Simulation summary

formula & symmetry & system & experiment & method & remark & result \\
\hline
ordered In₀.₅Al₀.₅Cl₂ & I4₁/a, no. 88 & - & - & HSE06+D3 & - & enthalpy of formation -1.53 eV per atom \\
LiNiMn2O6 & R3 & - & - & r²SCAN+U & - & atomic volume 9.1 Å³ per atom \\
RaSn₂P₂ & Pnma, no. 62 & - & - & DFT (r2SCAN) & - & enthalpy of formation -0.46 eV per atom \\
Cs₂PdCl₆ (cesium hexachloropalladate) & Fm-3m, no. 225 & - & - & r²SCAN+rVV10, averaged at 300 K & - & avg. m_h* 2.60 m_0 \\
RbSrBr₃ & Pnma, no. 62 & - & - & DFT (r2SCAN) & - & atomic volume 38.8 Å³ per atom \\
KAlF₄ (potassium aluminium tetrafluoride) & Cmcm, no. 63 & - & - & r²SCAN+rVV10 & - & theoretical density 2.93 g/cm3; decomposition energy (negative if stable) -16 meV/atom; cohesive energy per atom 5.06 eV per atom \\
CuAlSi₂As₄ & I-4, no. 82 & - & - & DD-r²SCANH with spin-orbit coupling & - & excess of the smallest direct bandgap over the fundamental bandgap at the DD-r2SCANH level 0.00 eV \\
VO₂F (vanadium dioxide fluoride) & Cc, no. 9 & - & - & DFT (r2SCAN) & - & theoretical density 3.44 g/cm3; decomposition energy (negative if stable) -5 meV/atom; cohesive energy per atom 5.45 eV per atom \\
NaLi(NO₃)₂ & Pc, no. 7 & - & - & DFT (r2SCAN) & - & ε_∞ 2.35; wavenumber of the softest optical phonon 64 cm^-1; highest optical phonon frequency for q → 0 including the nonanalytic term 1502 cm^-1; polar coupling factor 1/ε(∞) − 1/ε(0) 0.302 \\
Na₂Zn(SeO₃)₂ & R-3, no. 148 & - & - & hybrid DFT (HSE06) & - & calculated E_g^dir 5.83 eV \\
K₂SnO₃ (potassium metastannate) & Pnma, no. 62 & - & - & hybrid DFT (HSE06) & - & calculated VBM–CBM gap 3.93 eV \\
RuZnSn4 & I4/mcm & - & - & DFT (r2SCAN) & - & atomic volume 20.9 Å³ per atom \\
SrLaCu₂O₆ & Fm-3m, no. 225 & - & - & DFT (r2SCAN) & - & magnetic moment per atom 0.00 μB per atom \\
LiLa₂O₂(PO₄) & P2/c, no. 13 & - & - & DFT (r2SCAN) & - & theoretical density 5.07 g/cm3; decomposition energy (negative if stable) 48 meV/atom; cohesive energy per atom 6.19 eV per atom \\
Na₂LiBi & Fm-3m, no. 225 & temperature: 300 & - & PET-OMAD, anharmonic (SCPH), at 300 K (on a structure that the potential relaxed and DFT didn't) & - & mean atomic volume at room temperature by SCPH with a machine-learned force field (MLFF) 26.54 Å³ per atom \\
Si5B2O13 & P1 & - & - & r²SCAN+rVV10 & without LO-TO splitting & highest optical phonon frequency at Γ 1421 cm^-1 \\
CsTl(NO₃)₂ & R3m, no. 160 & - & - & r²SCAN with spin-orbit coupling & - & r²SCAN spin-splitting energy ΔE at the VBM 0.000 meV; r2SCAN-calculated Rashba SOC parameter α of the VB edge 0.00 eV Å; spin splitting at the bottom of the conduction band with the r2SCAN meta-GGA 16 meV; CBM Rashba splitting parameter calculated with r²SCAN 0.20 eV Å; r²SCAN single-axis weight of the spin polarisation at the bottom of the conduction band 50 % \\
YBiTe & P4/nmm, no. 129 & - & - & r²SCAN+rVV10 & - & magnetic moment per atom 0.00 μB per atom \\
Pt2InSb & Pmma & - & - & DFT (r2SCAN) & - & calculated VBM–CBM gap 0.00 eV \\
NaLiTmTl₅ & P4/mmm, no. 123 & - & - & DFT (r2SCAN) & - & enthalpy of formation -0.17 eV per atom \\
CaRu₂Si₂ & I4/mmm, no. 139 & - & - & r²SCAN+rVV10 & - & theoretical density 5.93 g/cm3; decomposition energy (negative if stable) -84 meV/atom; cohesive energy per atom 5.82 eV per atom; density of states at the Fermi level 0.28 per eV per atom \\
La₂ZnO₂Te₂ & P-4m2, no. 115 & - & - & DFT (r2SCAN) & - & atomic volume 23.7 Å³ per atom \\
LuHgSeI & Cmcm, no. 63 & gap: HSE06, wavelength: 589, thickness: 500 & - & r²SCAN+D4 & - & calculated Kane energy at the minimum direct band gap 0.00 eV \\
Na₃GaAl₂F₁₂ & C2, no. 5 & - & - & DFT (r2SCAN) & - & theoretical density 2.88 g/cm3; decomposition energy (negative if stable) 35 meV/atom; cohesive energy per atom 4.69 eV per atom \\
K₂ZnGeS₄ & I-4, no. 82 & - & - & DFT (r2SCAN) & - & ε_∞ 4.32; wavenumber of the lowest optical phonon at the Γ point 62 cm^-1; highest optical phonon frequency for q → 0 including the nonanalytic term 415 cm^-1; mean infrared-active phonon frequency 97 cm^-1 \\
TlPN₂ & R32, no. 155 & - & - & r²SCAN+rVV10 & - & atomic volume 12.8 Å³ per atom \\
Ca₂ThTe₄ & Cmmm, no. 65 & - & - & DFT (r2SCAN) & - & atomic volume 37.3 Å³ per atom \\
Li₃MgPd₂Ge₂ & I-42d, no. 122 & - & - & r²SCAN, for the best-conducting or the mean polarisation & - & energy of the lowest-lying plasmon mode for the most conducting or the mean polarization 2.54 eV \\
CsLuSn₂O₆ & Cmcm, no. 63 & - & - & DFT (r2SCAN) & - & magnetic moment per atom 0.00 μB per atom \\
Cu₄CdIn & F-43m, no. 216 & - & - & linear response in PBEsol & - & electron-phonon interaction constant λ 0.40 \\
Ba₅O₄(O₂) & Cm, no. 8 & - & - & DFT (r2SCAN) & - & enthalpy of formation -2.56 eV per atom \\
BaAu₂O₄ & I4₁/a, no. 88 & - & volume 15.14 Å³/atom (diffraction) & DFT (r2SCAN) & - & atomic volume 15.4 Å³ per atom \\